Ga3B2P5 [Imm2]; DFT-LDA; volume 16.0 Å³ per atom
BaSrPF [P4/nmm]; r²SCAN+D4; volume 27.6 Å³ per atom
CdSb$_2$ [I4$_1$22]; GGA-PBEsol; volume 30.6 Å³ per atom
ScSeCl [Pmmn]; rVV10; volume 25.1 Å³ per atom
ZnMgS$_2$ [Pmc2$_1$]; HSE; volume 21.3 Å³ per atom
RuCr$_3$Ta$_4$N$_4$ [I4mm]; GGA-PBEsol; volume 11.1 Å³ per atom
MgTe (magnesium telluride) [Fm$\bar{3}$m]; r²SCAN; volume 26.3 Å³ per atom [lab value: MgTe (P63mc): volume = 33.00 Å³/atom (diffraction)]
Al$_2$S$_2$Se [I4$_1$md]; DFT-LDA; volume 23.1 Å³ per atom
Al$_3$Ni$_2$Rh [P$\bar{3}$m1]; DFT-LDA; volume 12.0 Å³ per atom
Cd$_2$STe [P$\bar{4}$m2], uniaxial strain ε = +3.6% along [100]; GGA-PBEsol; volume 29.4 Å³ per atom
Ga$_3$In$_3$Sb$_2$As$_2$P$_2$ [Cm]; GGA-PBEsol; volume 26.2 Å³ per atom
Sr$_5$BaSi$_2$O$_{10}$ [Fmm2]; rigid-ion Morse (force field); volume 15.4 Å³ per atom
Cu$_5$Rh [R32]; r²SCAN; volume 12.0 Å³ per atom
InIr [Pm$\bar{3}$m]; optB88-vdW; volume 17.5 Å³ per atom
Ru$_2$N [Pnnm]; r²SCAN+SOC; volume 11.5 Å³ per atom
In$_2$Zn$_2$LaBa [P$\bar{3}$m1]; HSE12; volume 28.9 Å³ per atom
Mg2C [Fm-3m]; SevenNet-0+D3(BJ) (machine-learned potential); volume 12.8 Å³ per atom
Hg$_2$Pb$_4$Se$_4$TeS [Cm]; HSE12; volume 34.2 Å³ per atom
MoTaW4 [Cmmm]; EAM (force field); volume 16.1 Å³ per atom
FeNdSi$_3$ [Fmm2]; PET-OMat-S (machine-learned potential); volume 16.6 Å³ per atom
AlGa$_4$P$_3$Sb$_2$ [R3m]; MS1; volume 23.8 Å³ per atom
Ti$_2$B [R3m]; GGA-PBEsol; volume 12.9 Å³ per atom
Zn$_2$PdRu [P4/mmm]; MS-B86bl; volume 13.6 Å³ per atom
epsilon-InSe [P-6m2], +1.5% uniaxial strain along [11-20]; vdW-DF3-opt2; volume 29.8 Å³ per atom